LaRu2Sn2Y (space group P4mm, No. 99), lattice parameters set to CaLaRu2Sn2 values by PBEsol → intrinsic resistivity at 300 K 63.9 μΩ-cm
S4ScY (space group P-1, No. 2) by RS-DDH → calculated VBM–CBM gap 2.61 eV
LaSiZn3 (space group I4mm, No. 107), lattice parameters set to LaZn3Al values by PBEsol → basal-plane resistivity due to electron-phonon scattering at room temperature 22.02 μΩ-cm, phonon resistivity ρ_ph parallel to c at room temperature 27.41 μΩ-cm, λ_e-ph 0.401, electron MFP at room temperature 7.940 nm
FeNi5 (space group P-62m, No. 189) by HISS → calculated VBM–CBM gap 0.00 eV
AgAuCaMgZn (space group C222_1, No. 20) by MS1 → volume 21.2 Å³/atom
iron diantimonide (space group I4/mcm, No. 140) by HISS (remark: without LO-TO splitting) → top zone-centre optical mode 157 cm-1; vs experimental value: FeSb2 (Pnnm): highest zone-centre phonon 277 cm⁻¹ (at 5 K, by infrared reflectance, on a single crystal)
Br4GaIn2Na (space group P2/m, No. 10) by evGW0@PBEsol → calculated VBM–CBM gap 2.14 eV
AlCMo (space group P4/nmm, No. 129), lattice parameters set to NbAlC values by HSE06 → average DOS within approximately ±0.2 eV of the Fermi level 0.348 states/eV per atom
Mo4NbRu (space group Cmmm, No. 65) by r2SCAN+rVV10+SOC → volume 15.6 Å³/atom
AuPSr2 (space group Fm-3m, No. 225) by LDA (remark: doubtful) → ε_∞ (isotropic average) 24.63, directionally averaged long-wavelength refractive index 4.963
CuNi (space group Pmma, No. 51) by HSE06 → average DOS within approximately ±0.2 eV of the Fermi level 0.445 states/eV per atom, mean magnitude of the group velocity on the Fermi surface 5.358 10⁵ m/s
IrMo2Rh (space group Cmmm, No. 65) by r2SCAN → λ_e-ph 0.371, electron MFP at room temperature 12.93 nm
stannite Cu2CdGeSe4 (space group I-42m) by r2SCAN → C33 80.42 GPa, C44 34.44 GPa, isotropic Poisson ratio (VRH) 0.328, polycrystalline P-wave velocity 4.167 km s⁻¹, v_t (polycrystal) 2.108 km s⁻¹, Θ_D (elastic) 247.0 K
Br6InRb2Sc (space group R-3, No. 148) by DD-RSH-CAM+SOC → calculated VBM–CBM gap 4.56 eV
beta-cristobalite silica (space group I-42d, No. 122) by PBEsol (remark: without LO-TO splitting) → top zone-centre optical mode 1111 cm-1; vs experimental value: SiO2 (rutile (stishovite), P42/mnm): highest zone-centre phonon 967 cm⁻¹ (Raman scattering)
iridium trioxide (space group R-3c, No. 167) by LDA → average DOS within approximately ±0.4 eV of the Fermi level 0.559 states/eV per atom
AgAl2Cu (space group I-4m2, No. 119) by GAM → average DOS within approximately ±0.2 eV of the Fermi level 0.358 states/eV per atom, mean magnitude of the group velocity on the Fermi surface 8.970 10⁵ m/s, free-carrier plasma energy averaged over all directions 7.779 eV, direction-averaged resistivity scaling figure of merit (ρ_0λ) 8.471 10⁻¹⁶ Ω m²
BaNi2Pt3 (space group P6/mmm, No. 191) by MACE-MPA-0 (machine-learned potential) → arithmetic mean of the Voigt and Reuss shear moduli 56.43 GPa, Hill-averaged Young's modulus 148.1 GPa, C11 191.6 GPa, C12 87.95 GPa, C13 99.59 GPa, C33 236.7 GPa
Ca2CoLa4Ni3 (space group Cm, No. 8), under biaxial strain of +2% in the (001) plane, other dimensions fixed by vdW-DF3-opt1 → average DOS within approximately ±0.2 eV of the Fermi level 0.930 states/eV per atom
Ir3Ru (space group P4/mmm) by HISS → calculated VBM–CBM gap 0.00 eV
GaIn2S6Sc (space group Pm, No. 6), lattice parameters set to ScGaBi2S6 values by PBEsol (remark: without LO-TO splitting) → top zone-centre optical mode 391 cm-1
AgNiSc2 (space group P4/mmm, No. 123) by HSE12s → C13 76.16 GPa, C33 116.5 GPa, C44 42.65 GPa, isotropic Poisson ratio (VRH) 0.323, polycrystalline P-wave velocity 4.936 km s⁻¹, v_t (polycrystal) 2.521 km s⁻¹
HgLi2SeSnTe3 (space group Cm, No. 8), uniaxial strain ∥ [010]: +2.4%, transverse dimensions constant by HLE16 → calculated minimum direct band gap 0.913 eV
CHfInTa (space group P-6m2, No. 187) by r2SCAN → basal-plane resistivity due to electron-phonon scattering at room temperature 24.51 μΩ-cm, phonon resistivity ρ_ph parallel to c at room temperature 42.78 μΩ-cm, λ_e-ph 0.299, electron MFP at room temperature 8.493 nm
Ag6N2O6SSe (space group R3, No. 146) by HSE06 → calculated VBM–CBM gap 2.27 eV
Cu3Ti (space group P4/mmm, No. 123) by PBEsol → bulk elastic modulus 150 GPa
AuW5 (space group Cmmm, No. 65), lattice parameters set to Ta5Au values by PET-MAD-S 1.6 (machine-learned potential) → minimum optical phonon frequency ω_min at the Γ point (imaginary modes negative) 46.83 cm-1
AsLaPt (space group I4_1md, No. 109), under biaxial strain of +3% in the (110) plane, other dimensions fixed by SevenNet-0 (machine-learned potential) → elastic strain energy 28.19 meV per atom, direction-averaged in-plane stress σ_ip (positive for tension) 6.041 GPa
ordered Ge0.5Si2.5C (space group Pmm2, No. 25) by AM05 → volume 14.8 Å³/atom
HfSe2Te2Ti (space group Pm, No. 6) by r2SCAN+D3(BJ) → average DOS within approximately ±0.2 eV of the Fermi level 0.261 states/eV per atom
CsRbBr2 (space group R-3m), at 3 GPa by HISS → calculated VBM–CBM gap 6.39 eV
YZrB4 (space group P6/mmm) by LAK → volume 11.3 Å³/atom